Computed values

compound; symmetry; theory; maximum local spin moment [μ_B]; expt.
Na4CrO4; P-1; PBE+U; 1.970; -
olivine-type LiCoPO4; -; GGA-PBE; 2.486; ordered moment 3.54 μB (for Co, at a low temperature, by neutron diffraction, on a single crystal)
LaY3Mn4O12; P-42m, no. 111; r²SCAN; 3.770; -
Eu4Cu3In8Ga8; P4/mmm, no. 123; PBE+U; 6.710; -